C16H18Br2N2NiO2S4 (P-1): theory against experiment

Volume. Calculations give 11.8 Å³/atom with r2SCAN+rVV10. Measurements give 12.59 Å³/atom (293 K, diffraction).